zinc-blende AlSb / PBEsol on HSE06 bands+SOC / directionally averaged electron mobility at 300 K: 342.8 cm2/V·s / electron mobility along the stress direction at 300 K: 342.8 cm2/V·s / average electron mobility perpendicular to the stress at 300 K: 342.8 cm2/V·s / orientation-averaged mobility of holes at 300 K: 464.6 cm2/V·s / hole mobility parallel to the applied stress at 300 K: 464.6 cm2/V·s / average μ_h normal to the stress axis at 300 K: 464.6 cm2/V·s [experiment: electron mobility = 200 cm²/(V s) (295 K, Hall mobility), hole mobility = 420 cm²/(V s) (ZnS type)]
Li (#229), biaxially strained by -4.5% in the (001) plane, cell otherwise fixed / WC / D(E) averaged from about 0.2 eV below to about 0.2 eV above E_F: 0.466 states/eV per atom / average band velocity magnitude at E_F: 8.372 10⁵ m/s / direction-averaged Drude plasma frequency: 6.971 eV / free-carrier plasma energy in the ab plane: 6.987 eV / Drude ħω_p (c-axis component): 6.940 eV / (ρλ)_avg over directions: 8.817 10⁻¹⁶ Ω m² [experiment: unstrained Li (Im-3m): plasma energy = 6.4 eV (by fitting optical data), plasma energy = 6.4 eV (Drude fit to optical data)]
Ta (#229) / PBEsol / volume per atom: 18 Å³/atom [experiment: volume = 18.06 Å³/atom (diffraction)]
ZrHfCSi (#123) / PBEsol / C13: 59.26 GPa / C33: 356.4 GPa / C44: 66.34 GPa / direction-averaged Drude plasma frequency: 2.962 eV / free-carrier plasma energy in the ab plane: 3.114 eV / Drude ħω_p (c-axis component): 2.630 eV
α-MoB2, lattice parameters set to NbB2 values / r2SCAN / bulk modulus K: 248 GPa [experiment: MoB2 (P6/mmm): bulk modulus = 317 GPa (powder, synchrotron XRD in a diamond anvil cell to 32.1 GPa)]
Al2CuIr (#187) / PBEsol / volume per atom: 14 Å³/atom
InPdAu (#216) / PBE / softest optical mode frequency at q = 0 (negative if unstable): 102.5 1/cm
HfSiC2 (P3m1), at 6 GPa / PBEsol / a-axis length: 3.323 angstrom / lattice constant c: 5.245 angstrom / mass per unit volume: 7.633 g/cm3 / mean nearest-neighbour distance: 1.925 angstrom / distance from carbon to the closest atom in its first coordination shell: 1.836 angstrom / maximum first-shell C–neighbour separation r_max: 2.201 angstrom